DFT-r2SCAN run on karrooite (MgTi2O5) in Cmcm finished: calculated energy gap = 3.26 eV; vs experiment: band gap = 3.4 eV (pseudobrookite)
DFT-r2SCAN run on hexagonal ordered Sc1.5In0.5N(0001) surface in P6_3/mmc finished: surface energy = 1.67 J m-2
DFT-r2SCAN run on trigonal Zn6Ga10Ge9N26 in P3 finished: shear modulus = 104 GPa, elastic modulus = 262 GPa
DFT-r2SCAN run on orthorhombic Fe2Pt in Cmmm finished: ΔH_f = -0.22 eV atom⁻¹
DFT-r2SCAN run on orthorhombic BiGaO3 in Pcca, neutral Ga-site vacancy (V_Ga) finished: total magnetic moment change ΔM upon vacancy formation = 1 μB
DFT-r2SCAN run on Na2CaGeO4 in Pmn21 finished: atomic volume = 14.8 Å3/atom
DFT-HSE06 run on tetragonal Lu2Si2O7 in P4_12_12 finished: calculated lowest direct bandgap = 7.14 eV; vs experiment: Lu2Si2O7 (C2/m): optical gap = 7.15 eV (10 K, exciton peak in synchrotron VUV luminescence excitation)
DFT-r2SCAN run on orthorhombic LaRu2SbN in Cmcm finished: ΔH_f = -0.65 eV atom⁻¹
r2SCAN, with faces that a learned potential relaxed and DFT didn't run on tetragonal Zr2MnSb3 in P-4m2 finished: energy of formation of a 5 nm nanocrystal based on surface slabs optimised with an ML potential instead of DFT = -0.336 eV atom⁻¹
r2SCAN+rVV10 run on trigonal CaTi2N3 in P-3m1 finished: atomic volume = 10.7 Å3/atom
r2SCAN+rVV10 run on orthorhombic CsAgZrTe2S(110) surface in Cmcm finished: surface energy = 0.48 J m-2
r2SCAN+rVV10 run on rhombohedral CaAgCl3 in R3c finished: bulk modulus K = 42 GPa
r2SCAN+rVV10 run on orthorhombic ordered InAs0.25P0.75(010) surface in Pmn2_1 finished: ionisation energy = 5.24 eV
DFT-r2SCAN run on MgSi2B12 in C2/m finished: magnetization M = 0.00 μ_B/atom
r2SCAN+rVV10 run on GdBi4CrGe6Te15 in P3 (remark: the magnetic order is undecided) finished: magnetization M = 0.37 μ_B/atom
DFT-HSE06 run on monoclinic Dy2MgGeO6 in P2_1/c finished: ε_s = 16.0
DFT-r2SCAN run on tetragonal Zr2ZnGa5 in I4/mmm, H interstitial (H_i) finished: binding energy (BE) of one additional H atom = -0.95 eV, V(host + one H atom) − V(host) = 5.2 Å³, change in total magnetic moment of the cell on adding one H atom = 0.00 μB
DFT-r2SCAN run on rhombohedral NdCu4P2 in R-3m (remark: 4f moments left out) finished: magnetization M = 0.00 μ_B/atom
r2SCAN+rVV10 run on tetragonal Cs2(N3)Br in I4/mmm finished: magnetization M = 0.00 μ_B/atom
DFT-r2SCAN run on Mn3FeCo4Bi2 in I4/mmm, (001) surface, slab: large finished: r2SCAN-calculated hydrogen adsorption energy ΔE_H = 0.36 eV, r2SCAN-calculated adsorption energy E_ads for CO = -0.61 eV, r2SCAN adsorption energy of H relative to that of CO = 0.97 eV
r2SCAN+U run on ZnV3O8 in Ima2 finished: atomic volume = 12.3 Å3/atom; vs experiment: ZnV3O8 (Iba2): volume = 12.44 Å³/atom (diffraction)
DFT-r2SCAN run on cubic W3Cu2SiC(111) surface in Fd-3m, slab: large finished: r2SCAN-calculated nitrogen adsorption energy ΔE_N = -1.93 eV, r2SCAN-calculated oxygen adsorption energy ΔE_O = -1.97 eV, E_ads(N) − E_ads(O) (r2SCAN) = 0.04 eV
r2SCAN+rVV10 run on orthorhombic CsSi13P3 in Pmmn finished: ΔH_f = -0.15 eV atom⁻¹
DFT-r2SCAN run on tetragonal K2ZnSiSe4 in I-42m finished: crystal density = 3.90 g/cc, energy relative to the most stable decomposition products = 19 meV per atom, atomisation energy per atom = 3.29 eV atom⁻¹
DFT-r2SCAN run on orthorhombic WTc4CoIr2 in Amm2 finished: bulk modulus K = 313 GPa
DFT-r2SCAN run on monoclinic MgZrTa2O8 in C2/c finished: high-frequency dielectric constant = 4.46, lowest optical phonon frequency at Γ = 73 cm^-1, maximum zone-center phonon frequency with LO-TO splitting = 856 cm^-1
DFT-r2SCAN run on orthorhombic Ni3Os2Al6 in Immm finished: ΔH_f = -0.59 eV atom⁻¹
optB86b-vdW run on rhombohedral ZnSnBrF3 in R3m finished: ΔH_f = -1.93 eV atom⁻¹
r2SCAN+rVV10 run on Rh2IrS4 in C2/m, (100) surface finished: WF = 5.76 eV
HSE06 (on a learned potential's structures, which DFT didn't relax again where its forces were small, with any size correction from that potential's own relaxations, and in HSE06's lattice) run on monoclinic NaNdMnWO6 in Pc, ion: O, by: vacancy, directions: 1 (remark: here with no correction for the supercell's size) finished: activation energy for oxygen migration by the vacancy mechanism along the most favourable path, calculated with HSE06 = 1.19 eV
DFT-r2SCAN run on tetragonal Ba2Sc2O5(102) surface in P4/mmm finished: ionisation energy = 4.60 eV
DFT-r2SCAN run on tetragonal TlPd2O4(112) surface in I4_1/a finished: surface energy = 1.46 J m-2